Calculated properties

We ran PBE+D2 on NiSBr [Pmmn] and found that its mean density of states in a window of roughly ±0.2 eV centred on E_F is 0.549 states/eV per atom.

We ran PET-OMAD-S (machine-learned potential) on In4NPAs2 [Pm] and found that its E_f is -0.1 eV/atom.

When SnGe3 [P3m1] (+1.5% biaxial strain in the (11-20) plane, other dimensions held) is calculated with DFT (r2SCAN), the mean density of states in a window of roughly ±0.2 eV centred on E_F is 0.050 states/eV per atom, the strain energy is 4.901 meV/atom and the avg. in-plane stress (+ = tension) is 2.174 GPa.

When a sheet of TiSnSSe3 (+3% uniaxial strain along a shortest lattice vector) is calculated with WC+SOC, the work function Φ is 5.9 eV.

When niobium zirconium oxide (Nb2ZrO6) [Immm] is calculated with DFT-PBE, the mean density of states in a window of roughly ±0.2 eV centred on E_F is 1.018 states/eV per atom.

We ran rev-vdW-DF2 on Ge2Ga2Te5 [P-3m1] (under biaxial strain of -2.4% in the (0001) plane) and found that its a is 4.023 angstrom, its lattice constant c is 17.02 angstrom, its theoretical density is 6.422 g cm⁻³, its mean nearest-neighbour distance is 2.815 angstrom, its shortest Te–X distance (X in the first shell) is 2.717 angstrom and its largest Te–ligand distance in the first coordination shell is 3.071 angstrom.

When hafnium zirconium tungsten silicide (Hf2ZrWSi4) [Pmm2] is calculated with LAK, the mean density of states in a window of roughly ±0.2 eV centred on E_F is 0.436 states/eV per atom.

When AuSn4 intermetallic [Ccce] is calculated with PET-OMAD-S (machine-learned potential), the average volume per atom is 25 Å^3/atom. Measurements on AuSn4 (Aea2) find a volume of 24.84 Å³/atom (diffraction).

We ran DFT-PBEsol on YSc intermetallic [P-6m2] (under uniaxial strain of +1.5% in the [0001] direction) and found that its lowest zone-center optical phonon frequency (negative if imaginary) is 110.1 cm⁻¹.

When V2Li3SbO6 [C2/m] is calculated with PBE+U, the magnetization M is 0.0 μB/atom.

We ran SevenNet-l3i5 (machine-learned potential) on hafnium vanadium aluminum carbide (Hf3V3Al6C10) [P-3m1] (remark: without LO-TO splitting) and found that its highest Γ-point phonon frequency is 854 cm⁻¹.

We ran DFT-PBEsol on HgSnN2 [R3m] (-1.2% uniaxial strain along [11-20]) and found that its average volume per atom is 16 Å^3/atom.

When InGa5As6 [R3] (on the lattice of InGa5P6) is calculated with DFT-PBEsol, the mean nearest-neighbour distance is 2.369 angstrom and the mean bond length between the As site and its 4 nearest neighbours is 2.388 angstrom.

We ran DFT-PBEsol on Y3ScO6 [R3] (on the lattice of Y3AlO6) and found that its mean nearest-neighbour distance is 2.098 angstrom and its mean bond length between the Sc site and its 6 nearest neighbours is 2.080 angstrom.

We ran rev-vdW-DF2 on MoSnW2Se4Te4 [Cm] (under biaxial strain of +2% in the (100) plane) and found that its average volume per atom is 25 Å^3/atom.

We ran rigid-ion Morse (force field) on magnesium zinc oxide (Mg2ZnO3) [P-3m1] (under uniaxial strain of +3% in the [0001] direction) and found that its strain energy is 7.256 meV/atom and its uniaxial normal stress (compression negative) is 8.388 GPa.

We ran PET-OMAD-S+D3(BJ) (machine-learned potential) on indium gallium oxide (InGaO3) [R-3] and found that its average volume per atom is 11 Å^3/atom. In experiments on InGaO3 (P63/mmc), the volume is 11.42 Å³/atom (diffraction).

When CoFe intermetallic [P-3m1] is calculated with DFT-PBEsol (remark: doubtful), the a is 2.452 angstrom, the lattice constant c is 7.860 angstrom, the theoretical density is 9.312 g cm⁻³, the mean nearest-neighbour distance is 2.402 angstrom, the shortest Co–X distance (X in the first shell) is 2.428 angstrom and the largest Co–ligand distance in the first coordination shell is 2.456 angstrom. Measurements on CoFe (wairauite, Pm-3m) find a density of 8.2 g/cm³.

When nickel titanium oxide (NiTiO3) [R3c] (under biaxial strain of -1% in the (0001) plane) is calculated with DFT (r2SCAN), the (0001) out-of-plane strain is 0.952 %.

When MoSTe [P-3m1] is calculated with PBE+D3(BJ), the average volume per atom is 21 Å^3/atom.

We ran revPBE on CrSeO4 [C2/c] and found that its average volume per atom is 16 Å^3/atom.

We ran HSE06@PBE on wurtzite aluminum monophosphide [P63mc] (at p = 2 GPa) and found that its theoretical minimum direct energy gap is 3.307 eV. Experimentally, AlP (zincblende, F-43m) at ambient pressure has a smallest direct gap of 3.62 eV (300 K, excitonic gap, photoluminescence).

When Hf4CN3 [Pm-3m] (with the lattice vectors of Nb4CN3) is calculated with DFT-PBEsol, the mean density of states in a window of roughly ±0.2 eV centred on E_F is 0.244 states/eV per atom.

When Ce2ZrO6 [P-3m1] is calculated with hybrid DFT (HSE06), the theoretical band gap is 3.5 eV.

We ran PET-OMAD-S+D3(BJ) (machine-learned potential) on beta-tritin tetranitride [P63/m] (under biaxial strain of -1% in the (0001) plane) and found that its strain energy is 2.154 meV/atom and its avg. in-plane stress (+ = tension) is -2.116 GPa.

We ran DFT (r2SCAN) on hafnium zirconium ruthenium nitride (Hf2ZrRuN4) [Pmmm] (under biaxial strain of -1.6% in the (001) plane) and found that its average volume per atom is 11 Å^3/atom.

When titanium cobalt germanide (Ti4Co7Ge6) [Im-3m] (under uniaxial strain of +2% in the [111] direction) is calculated with RPBE (remark: doubtful), the mean density of states in a window of roughly ±0.4 eV centred on E_F is 0.711 states/eV per atom.

We ran MACE-MPA-0 (machine-learned potential) on gamma-titanium monoaluminide (under uniaxial strain of -2% in the [100] direction) and found that its average volume per atom is 16 Å^3/atom.

We ran PBE+SOC on CoTe [P63/mmc] (-1.5% biaxial strain in the (0001) plane) and found that its theoretical band gap is 0.0 eV.

When AsGa2N3 [Imm2] is calculated with DFT-PBEsol, the theoretical density is 5.635 g cm⁻³, the mean nearest-neighbour distance is 1.966 angstrom, the a is 3.172 angstrom, the cell length b is 10.56 angstrom, the lattice constant c is 4.510 angstrom and the mean bond length between the As site and its 4 nearest neighbours is 2.167 angstrom.

We ran DFT (r2SCAN) on Fe5Co4Ni [P4/mmm] and found that its magnetization M is 2.3 μB/atom. As measured, Fe5Co4Ni (alloy, Im-3m) has a saturation moment per atom of 2.126 μB (300 K, VSM saturation at room temperature).

When BeAl [P-6m2] is calculated with DFT (LDA), the a is 2.692 angstrom, the lattice constant c is 3.940 angstrom, the theoretical density is 2.417 g cm⁻³, the mean nearest-neighbour distance is 2.509 angstrom, the shortest Be–X distance (X in the first shell) is 2.509 angstrom and the largest Be–ligand distance in the first coordination shell is 2.692 angstrom.